VCoNi2Si5 in Imm2, (100) surface, 7.6 Å film
functional: vdW-DF3-opt2
density of states within about 0.2 eV of the Fermi level: 0.375 states/eV per atom

ilmenite CdSnO3 in R-3, Ru substituting for Sn, 1 in 8
functional: r2SCAN
theoretical widest gap near the Fermi level: 0.788 eV
theoretical gap between filled and empty levels: 0.000 eV
experiment: undoped CdSnO3 (ilmenite, R-3): band gap = 3.07 eV

CdSn$_4$Te$_5$ in I4/mmm, neutral tellurium vacancy (next to 1 Cd and 5 Sn), pure-element reservoirs, 50-atom supercell
functional: r2SCAN
formation energy: 2.22 eV

CaF2 in P42/mnm
functional: HSE06
volume: 16.1 Å³/atom
experiment: CaF2 (Fm-3m): volume = 13.58 Å³/atom (diffraction)

MgTi2CrIr2Al2 in P-4m2, Mn substituting for Ir (14-fold site), 1 in 8
functional: PBEsol
density of states within about 0.4 eV of the Fermi level: 0.479 states/eV per atom
spin polarisation near the Fermi level: -2.03 %
net spin moment of the cell: 0.867 μB
largest spin moment on one atom: 2.082 μB

Mg$_2$SnSiAs$_4$ in I$\bar{4}$
functional: RS-DDH
theoretical widest gap near the Fermi level: 1.723 eV
theoretical gap between filled and empty levels: 1.723 eV

Co$_4$Cu in P$\bar{6}$m2
functional: MACE-MPA-0 (machine-learned potential)
elastic constant C44: 62.94 GPa
Poisson's ratio (Hill average): 0.309

BaAl$_4$O$_7$ in C2/c, neutral aluminum vacancy (site 2 of 2), calculated in a cell of 48 atoms
functional: BEEF-vdW
net spin moment of the cell: 3 μB
largest spin moment on one atom: 0.667 μB

CsRbBrI in P4/mmm, substitutional sulfur on the bromine site, 1 in every 8 substituted
functional: r2SCAN
lattice constant a: 5.284 Å
lattice constant c: 7.309 Å
mean distance from the doped site to its 6 nearest neighbours: 3.673 Å
change in volume per atom: -0.356 %

digallium pentatelluride (Ga$_2$Te$_5$) in I4/m, substitutional cobalt on the tellurium site (4-fold site), 1 in every 20 substituted
functional: r2SCAN
lattice constant a: 8.068 Å
lattice constant c: 6.914 Å
mean distance from the doped site to its 4 nearest neighbours: 2.636 Å
change in volume per atom: -2.088 %

IrCoGa$_2$ in P4/mmm, substitutional aluminum on the cobalt site, 1 in every 8 substituted
functional: PBEsol+DMFT
largest lasting moment of a d shell in the paramagnet: 0.325 μB
largest instantaneous moment of a d shell: 1.389 μB

Y$_2$PdAu$_3$Al$_4$ in P$\bar{4}$m2, substitutional platinum on the palladium site, 1 in every 4 substituted
functional: r2SCAN
substitution energy: -0.51 eV